{"compound": "Zn₄BeSe₃Te₂", "space_group": "Imm2", "method": "vdW-DF-cx", "calculated band gap [eV]": 1.17}
{"compound": "TaNiCu", "space_group": "P-6m2", "method": "MACE-MPA-0 (machine-learned potential)", "formation energy [eV per atom]": -0.11}
{"compound": "Au₅Ti", "space_group": "P6̄2m", "method": "PET-OMat-S (machine-learned potential)", "elastic constant C44 [GPa]": 28.41, "Poisson's ratio (Hill average)": 0.380, "longitudinal speed of sound in a polycrystal [km/s]": 3.389, "transverse speed of sound in a polycrystal [km/s]": 1.489, "elastic Debye temperature [K]": 192.8}
{"compound": "CuHf₄N₂S", "space_group": "P6̄m2", "method": "optB88-vdW", "density of states within about 0.2 eV of the Fermi level [states/eV per atom]": 0.474}
{"compound": "Al₃CuLa₃Si₂", "space_group": "P6̄2m", "method": "PET-OMat-S (machine-learned potential)", "shear modulus (Hill average) [GPa]": 38.55, "Young's modulus (Hill average) [GPa]": 98.13, "elastic constant C11 [GPa]": 101.0, "elastic constant C12 [GPa]": 46.88, "elastic constant C13 [GPa]": 57.76, "elastic constant C33 [GPa]": 129.7}
{"compound": "InAu₂", "space_group": "I4/mmm", "system": "with the lattice vectors of Au₂Al", "method": "mBEEF", "calculated band gap [eV]": 0.00}
{"compound": "Cd₄K₂Cs₂As₃P", "space_group": "Cm", "method": "PBEsol", "transverse speed of sound in a polycrystal [km/s]": 1.969, "elastic Debye temperature [K]": 206.9}
{"compound": "PdRuYLa", "space_group": "F4̄3m", "method": "PBEsol", "remark": "without LO-TO splitting", "highest zone-center phonon frequency [cm⁻¹]": 155}
{"compound": "Pt₃CdO₆", "space_group": "Cmmm", "method": "r2SCAN", "formation energy [eV per atom]": -0.85}
{"compound": "ScB₂C₂", "space_group": "I4/mcm", "method": "HSE06", "calculated band gap [eV]": 0.00}
{"compound": "ScInGe₂O₇", "space_group": "C2", "system": "with the lattice vectors of YScGe₂O₇", "method": "HSE06", "calculated band gap [eV]": 4.50}
{"compound": "Ag2HgSiSe4", "space_group": "Pmn21", "method": "LC-ωPBE", "calculated smallest direct gap [eV]": 5.698}
{"compound": "Al₃In₄P₂Sb₅", "space_group": "R3m", "system": "with the lattice vectors of In₄Al₃As₂Sb₅", "method": "HSE06", "calculated band gap [eV]": 0.00}
{"compound": "WCaF₆", "space_group": "P312", "method": "PBEsol", "remark": "doubtful: differences from other cells or methods may come from unequal k-meshes, smearings or other settings; without LO-TO splitting", "highest zone-center phonon frequency [cm⁻¹]": 623}
{"compound": "InMg₂Rh₃", "space_group": "P4/mmm", "method": "r2SCAN+D3(BJ)", "calculated band gap [eV]": 0.00}
{"compound": "Rb2LiOCl", "space_group": "P4/mmm", "method": "PET-MAD-S 1.6 (machine-learned potential)", "lowest optical phonon at the zone centre (negative if imaginary) [cm⁻¹]": 44.65, "mean lattice thermal conductivity at 300 K [W/(m K)]": 4.617, "lattice thermal conductivity across the c axis at 300 K [W/(m K)]": 1.690, "lattice thermal conductivity along the c axis at 300 K [W/(m K)]": 10.47, "mean lattice thermal conductivity at 300 K with a single isotope of each element [W/(m K)]": 4.854}
{"compound": "ScLiK₂I₂Br₄", "space_group": "I4/m", "system": "+1.5% equibiaxial strain in (110)", "method": "PBEsol", "remark": "without LO-TO splitting", "highest zone-center phonon frequency [cm⁻¹]": 271}
{"compound": "SrO", "space_group": "P6₃mc", "system": "with the lattice vectors of BaO", "method": "PBEsol", "remark": "without LO-TO splitting", "highest zone-center phonon frequency [cm⁻¹]": 422, "experimental value": "unstrained SrO (Fm-3m): highest zone-centre phonon 224.2 cm⁻¹ (TO mode)"}
{"compound": "Cu₄PdSb", "space_group": "F4̄3m", "system": "external pressure of 12 GPa", "method": "HSE06", "volume [Å³ per atom]": 13.0}
{"compound": "K2Li2SnTe4", "space_group": "Fmm2", "system": "+3.6% biaxial strain in the (001) plane", "method": "mTASK", "calculated band gap [eV]": 2.12}
{"compound": "V₃Zr₃N₄", "space_group": "R32", "method": "r2SCAN", "volume [Å³ per atom]": 12.0}
{"compound": "BaAsH", "space_group": "P2₁/m", "method": "PBEsol", "remark": "without LO-TO splitting", "highest zone-center phonon frequency [cm⁻¹]": 1873}
{"compound": "BiGa₂Rh₄Ta₄Sb", "space_group": "I4̄", "method": "B3LYP", "calculated band gap [eV]": 1.69}
{"compound": "SiC", "space_group": "I212121", "method": "r2SCAN", "volume [Å³ per atom]": 11.0, "experimental value": "SiC (R3m): volume 10.35 Å³/atom (diffraction)"}